{"formula": "Al2GaAsSb2", "sg": "#156", "xc": "PBE", "E_form [eV/atom]": -0.24}
{"formula": "Ru4CSi3", "sg": "R3", "xc": "RPBE", "E_form [eV/atom]": -0.18}
{"formula": "FeBi2AlO6", "sg": "#12", "xc": "vdW-DF-cx", "E_form [eV/atom]": -1.77}
{"formula": "ordered Sb2Se0.5Te2.5", "sg": "#8", "xc": "rVV10", "remark": "doubtful: it includes the strain energy of another functional's geometry", "E_form [eV/atom]": -0.06}
{"formula": "Pb2SbNbO6", "sg": "#38", "xc": "PBE", "E_form [eV/atom]": -1.65}
{"formula": "Pd3PbS4", "sg": "#47", "xc": "PBEsol", "remark": "doubtful: it includes the strain energy of another functional's geometry", "E_form [eV/atom]": -0.29}
{"formula": "Sn3PbCo3Mn", "sg": "#146", "xc": "LDA", "remark": "doubtful: it includes the strain energy of another functional's geometry", "E_form [eV/atom]": 0.30}
{"formula": "YCl3", "case": "atomically thin sheet", "xc": "PBE", "E_form [eV/atom]": -2.42}
{"formula": "TiSnPb2O6", "sg": "#123", "xc": "PBEsol", "remark": "doubtful: it includes the strain energy of another functional's geometry", "E_form [eV/atom]": -1.87}
{"formula": "ordered Sn0.5Si0.5O2", "sg": "#150", "xc": "revTPSS", "remark": "doubtful: it includes the strain energy of another functional's geometry", "E_form [eV/atom]": -2.05}
{"formula": "Ga3As2Bi", "sg": "I-4m2", "xc": "r²SCAN", "E_form [eV/atom]": -0.25}
{"formula": "CuAu", "sg": "Pm-3m", "xc": "PBE", "remark": "doubtful: it includes the strain energy of another functional's geometry", "E_form [eV/atom]": -0.03, "expt.": "CuAu (P4/mmm): formation enthalpy -17.99 kJ/mol (320 K, liquid tin solution calorimetry)"}
{"formula": "PbGe3", "sg": "#12", "xc": "PBE", "E_form [eV/atom]": 0.17}
{"formula": "Ag2PtNi", "sg": "P3m1", "xc": "SevenNet-0 (machine-learned potential)", "E_form [eV/atom]": 0.10}
{"formula": "Fe4Ir4La3B6", "sg": "#42", "xc": "SevenNet-0 (machine-learned potential)", "E_form [eV/atom]": -0.53}
{"formula": "ZrCrN2", "sg": "P4/mmm", "xc": "r²SCAN", "E_form [eV/atom]": -1.32}
{"formula": "Al3TaTi2", "sg": "#123", "xc": "PBEsol", "E_form [eV/atom]": -0.36}
{"formula": "ordered Al0.5Ga0.5Bi", "sg": "#115", "xc": "MACE-MPA-0 (machine-learned potential)", "remark": "doubtful: it relaxed to a cell whose proportions differ from the given one's by over 8%", "E_form [eV/atom]": 0.06}
{"formula": "CdZnAsCl", "sg": "P3m1", "xc": "PBE+D3(BJ)", "E_form [eV/atom]": -0.27}
{"formula": "AlC", "sg": "#194", "xc": "vdW-DF2", "E_form [eV/atom]": 0.10}
{"formula": "WNbS4", "sg": "#187", "xc": "SevenNet-l3i5 (machine-learned potential)", "remark": "doubtful: it includes the strain energy of another functional's geometry", "E_form [eV/atom]": -0.90}
{"formula": "AlCd", "sg": "#227", "xc": "LDA", "E_form [eV/atom]": 0.22}
{"formula": "Bi2BAlO6", "sg": "#123", "xc": "LAK", "remark": "doubtful: it includes the strain energy of another functional's geometry", "E_form [eV/atom]": -1.64}
{"formula": "MoWS2Se2", "sg": "#6", "xc": "SevenNet-l3i5+D3(BJ) (machine-learned potential)", "E_form [eV/atom]": -0.81}